Calculated properties

## MoSiC2 (P63mc)
DFT-PBE results
density of states within about 0.4 eV of the Fermi level: 0.450 states/eV per atom

## 1T-titanium diselenide (P-3m1), free-standing 2D crystal, 1-layer slab
DFT (LDA) results
density of states within about 0.2 eV of the Fermi level: 0.307 states/eV per atom

## germanium disulfide (GeS2) (P42/nmc), free-standing 2D crystal, 1-layer slab
HSE06@PBE results
ionization energy: 6.32 eV

## In2CTe (R3m), (11-20) surface, 8.0 Å thick film
PBE+D4 results
electron affinity: 4.21 eV

## Cs2AgCuO2 (C2/m), (010) surface, 8.9 Å film
revPBE results
ionization energy: 2.09 eV

## alpha-GeSe (Pnma), sheet, 1 layer
rev-vdW-DF2 results
electron affinity: 3.54 eV
experiment: GeSe (Pnma): electron affinity 4.27 eV (ionisation energy less the band gap)

## Ga2AlNAs2 (I-4m2), (100) surface, 3.7 Å film
MS2 results
ionization energy: 4.98 eV

## L12-ordered AgAu3
EAM (force field) results
shear modulus (Hill average): 32.22 GPa
Young's modulus (Hill average): 90.43 GPa
energy of mixing from Ag and Au in the Fm-3m structure: -3.974 meV/atom

## AuCu2AsS4 (P-42m), phosphorus dopant on an arsenic site (PAs), site fraction 1/4
DFT-PBEsol results
lattice constant a: 5.402 Å
lattice constant c: 5.184 Å
mean distance from the doped site to its 4 nearest neighbours: 2.110 Å
change in volume per atom: -1.272 %

## TiGeSi (C2/c), (001) surface, 8.6 Å film
WC results
density of states within about 0.2 eV of the Fermi level: 0.850 states/eV per atom

## zinc-blende indium phosphide (F-43m)
DFT-PBE results
bulk modulus: 60 GPa
experiment: bulk modulus 71.1 GPa (zincblende, 300 K, derived from measured elastic constants, ultrasonic wave velocity)

## θ-Al2Cu, (101) surface, 5.7 Å thick film
DFT-PBE results
calculated band gap: 0.00 eV
experiment: bulk Al2Cu (Al2Cu type, I4/mcm): band gap 0 eV (a metal, no gap)

## PtPd2Ni3Si3 (Amm2), (010) surface, 21.3 Å thick film
DFT-PBE results
density of states within about 0.2 eV of the Fermi level: 0.292 states/eV per atom

## clinopyroxene magnesium metagermanate
DFT (LDA) results
remark: doubtful: it includes the strain energy of another functional's geometry
formation energy: -2.44 eV/atom
experiment: MgGeO3 (phase not stated): formation enthalpy -1208.3 kJ/mol (298 K)

## rock-salt hafnium carbide
DFT (LDA) results
remark: doubtful: it includes the strain energy of another functional's geometry
formation energy: -1.01 eV/atom
experiment: formation enthalpy -208 kJ/mol (fcc metal sublattice, 298 K)

## Sc4In3N7 (P-1), O substituting for N (next to 3 In and 3 Sc), 1 in 14
DFT-r2SCAN results
remark: doubtful: it includes the strain energy of another functional's geometry
substitution energy: -2.18 eV